{"formula": "NaMnSb", "sg": "P4/nmm", "case": "+2% uniaxial strain along [110], other dimensions held", "xc": "GGA-PBEsol", "maximum spin magnetic moment on a single atom [μB]": 3.635, "energy difference ΔE with respect to the unstrained lattice [meV atom⁻¹]": 1.805, "uniaxial stress σ (positive in tension) [GPa]": 1.188, "measured": "unstrained NaMnSb (P4/nmm): ordered moment 4.08 μB (for Mn, at 24 K, by neutron diffraction)"}
{"formula": "GeIn3SbS7", "sg": "P3m1, trigonal", "case": "on the lattice of GeBi3SbS7", "xc": "HSE03", "computed energy band gap [eV]": 0.90}
{"formula": "InGaAl2O6 (indium gallium aluminum oxide)", "sg": "R3, rhombohedral", "case": "-1.6% biaxial strain in the (0001) plane", "xc": "LDA", "computed energy band gap [eV]": 3.01}
{"formula": "TaSnSe4 (tantalum tin selenide)", "sg": "P-3m1, trigonal", "xc": "optB88-vdW", "density of electronic states g(E) within roughly 0.2 eV on either side of the Fermi level [states/eV per atom]": 0.400}